Simulation summary

compound & symmetry & case & theory & remark & result & measured \\
\hline
Co5CuAl4 & P4/mmm & - & rVV10 & - & average DOS within approximately ±0.2 eV of the Fermi level 0.688 states/eV per atom; spin polarisation near the Fermi level -35.73 %; maximum site-projected spin moment 0.408 μ_B & - \\
Cu$_{2}$HgSnSTe$_{3}$ & Cm, #8 & uniaxially strained by +3% along [010], zero transverse strain & BEEF-vdW & - & average DOS within approximately ±0.2 eV of the Fermi level 0.069 states/eV per atom & - \\
KO (potassium oxide) & Cmce, #64 & +0.75% uniaxial strain parallel to [100] & r2SCAN meta-GGA & - & atomic volume 18.9 Å³ per atom & unstrained KO (Cmce): volume 19.10 Å³/atom (diffraction) \\
Pb3Hg5S8 & P3m1 & - & DFT (PBEsol) & - & atomic volume 28.5 Å³ per atom & - \\
YFeCd$_{5}$ intermetallic & P4/mmm, #123 & under biaxial strain of -0.8% in the (110) plane & DFT (PBEsol) & not the ground state & unit-cell edge length a 4.630 Å; unit-cell edge length c 6.951 Å; density ρ 7.879 g/cm³; average nearest-neighbour interatomic distance 2.822 Å; distance from cadmium to the closest atom in its first coordination shell 2.710 Å; longest Cd bond length in the first coordination shell 3.301 Å & - \\
Mg$_{3}$Nb$_{6}$O$_{11}$ (magnesium niobium oxide) & P$\bar{3}$m1, #164 & under biaxial strain of +0.75% in the (10$\bar{1}$0) plane & HSE06 hybrid DFT & - & atomic volume 11.8 Å³ per atom & unstrained Mg3Nb6O11 (P-3m1): volume 11.80 Å³/atom (diffraction) \\
SrPdSb$_{2}$O$_{6}$ & R3, #146 & at the lattice parameters of SrPdBi$_{2}$O$_{6}$ & HSE06 hybrid DFT & doubtful & reciprocal of the direction-averaged inverse hole effective mass 8.447 mₑ & - \\
C$_{36}$H$_{30}$O$_{6}$ & P$\bar{1}$, #2 & - & DFT-LDA & doubtful: it includes the strain energy of another functional's geometry & enthalpy of formation -0.13 eV per atom & - \\
kyanite (Al$_{2}$SiO$_{5}$) & - & under biaxial strain of -3.6% in the (100) plane & HSE06+BSE & - & index of refraction n at a wavelength of 589 nm accounting for electron-hole attraction 1.747 & unstrained Al2SiO5 (kyanite, P-1): refractive index 1.72 (natural mineral) \\
YSe (yttrium selenide) & Pm$\bar{3}$m, #221 & - & SevenNet-l3i5 (machine-learned potential) & without LO-TO splitting & highest optical phonon frequency at Γ 67 cm⁻¹ & - \\
Li$_{9}$NTe$_{3}$ & Pm$\bar{3}$m, #221 & - & r2SCAN meta-GGA & - & atomic volume 17.2 Å³ per atom & - \\
Pd4AuCuSn4 & Pm & +2.4% uniaxial strain along [010] & r2SCAN meta-GGA & - & average DOS within approximately ±0.2 eV of the Fermi level 0.327 states/eV per atom; strain energy per atom 3.311 meV per atom; uniaxial stress (tension positive) 2.332 GPa & - \\
WNi$_{5}$Al$_{4}$ intermetallic & P4/mmm, #123 & under biaxial strain of +3% in the (001) plane & r2SCAN meta-GGA & - & perpendicular strain ε$_{⊥}$ along the (001) normal -3.978 % & - \\
AgBC$_{4}$N$_{4}$ & P$\bar{4}$3m, #215 & - & r²SCAN+rVV10 & - & photon energy at which the absorption coefficient reaches 10 μm⁻¹ 4.666 eV; reflectance at 589 nm 6.186 %; 589 nm refractive index 1.662; extinction coefficient k at 589 nm 0.000; 193 nm refractive index 1.611; extinction coefficient k at 193 nm 0.007 & - \\
ordered Ga$_{0.5}$Al$_{0.5}$Se$_{0.875}$S$_{0.125}$ & P3m1, #156 & - & r²SCAN+D3(BJ) & - & computed energy band gap 1.41 eV & - \\
gamma-TiAl & P4/mmm, #123 & shear strain of +4.5% between the [110] and [001] directions & EAM (force field) & - & strain energy per atom 9.788 meV per atom; shear stress 4.165 GPa & - \\
CuGaClBr$_{3}$ & P1, #1 & - & DFT (PBEsol) & doubtful & reciprocal of the direction-averaged inverse hole effective mass 2.062 mₑ & - \\
C4H8N10O8 & P-1 & +3% biaxial strain in the (001) plane & r²SCAN+D3(BJ) & - & unit-cell edge length a 5.931 Å; b 7.513 Å; unit-cell edge length c 7.909 Å; density ρ 1.849 g/cm³; average nearest-neighbour interatomic distance 1.198 Å; distance from hydrogen to the closest atom in its first coordination shell 1.020 Å & C4H8N10O8 (P-1): a = 5.769, b = 7.321, c = 8.406 Å (single crystal, 296 K, single-crystal X-ray diffraction, on the paper's own axes) \\
MnPb3O8 & R-3m & - & rev-vdW-DF2 & - & net magnetic moment μ 0.25 Bohr magnetons per atom & - \\
LiTaTe$_{2}$ (lithium tantalum telluride) & P6$_{3}$/mmc, #194 & - & HSE06 hybrid DFT & - & computed energy band gap 0.89 eV & - \\
CdZrSi$_{2}$O$_{7}$ & C2, #5 & - & DFT-LDA & - & reciprocal of the direction-averaged inverse hole effective mass 2.671 mₑ & - \\
bcc Cr & - & - & MS2 & - & average DOS within approximately ±0.2 eV of the Fermi level 0.600 states/eV per atom; average band velocity magnitude at E$_{F}$ 5.818 10⁵ m/s & - \\
CoPd$_{2}$PtS$_{6}$ (cobalt palladium platinum sulfide) & R$\bar{3}$, #148 & - & MACE-MPA-0 (machine-learned potential) & - & lowest zone-center optical phonon frequency (negative if imaginary) 41.74 cm⁻¹ & - \\
Sc$_{3}$RhNi$_{2}$Ge$_{3}$ (scandium rhodium nickel germanide) & Amm2, #38 & - & MS-PBEl & - & average DOS within approximately ±0.2 eV of the Fermi level 0.469 states/eV per atom & - \\
CdCN$_{2}$ & R$\bar{3}$m, #166 & under biaxial strain of -0.8% in the (0001) plane & r2SCAN meta-GGA & - & atomic volume 13.2 Å³ per atom & unstrained CdCN2 (R-3m): volume 13.10 Å³/atom (diffraction) \\
ordered Zr$_{0.375}$Ti$_{0.625}$Si & Pm, #6 & - & WC & - & enthalpy of formation -0.88 eV per atom & - \\
SiBi4Te7 & P-3m1 & -0.75% biaxial strain in the (0001) plane & LC-ωPBE & - & computed energy band gap 4.61 eV & - \\
C$_{2}$Si$_{5}$ & R3m, #160 & - & DFT (PBEsol) & - & density ρ 2.932 g/cm³; average nearest-neighbour interatomic distance 2.025 Å; unit-cell edge length a 3.087 Å; unit-cell edge length c 67.70 Å; mean C-site bond distance (CN = 4) 1.858 Å & - \\
Zr2Si & Pnma & - & PET-MAD-S 1.6 (machine-learned potential) & - & atomic volume 19.9 Å³ per atom & Zr2Si (I4/mcm): volume 19.39 Å³/atom (diffraction) \\
Cu$_{2}$CdSnS$_{3}$Se & Cm, #8 & Cm site ordering, fraction of unlike pairs = 67% & B3LYP & - & computed energy band gap 1.26 eV & - \\
LiTiRhGe (lithium titanium rhodium germanide) & F$\bar{4}$3m, #216 & - & TASK & - & conduction-band effective mass 0.71 mₑ & - \\
CV$_{2}$ & Pbcn, #60 & at 2.5 gigapascals & GFN1-xTB (tight binding) & - & atomic volume 10.9 Å³ per atom & CV2 (Pbcn) at ambient pressure: volume 10.99 Å³/atom (diffraction) \\